Benchmark for K2ReF8 (Pnma)

Density: calculated: DFT (r2SCAN) 4.41 g/cm³; r²SCAN+rVV10 4.58 g/cm³ | expt.: 4.35 g/cm³
Volume: calculated: DFT (r2SCAN) 14.25 Å³/atom; r²SCAN+rVV10 13.73 Å³/atom | expt.: 14.98 Å³/atom (diffraction)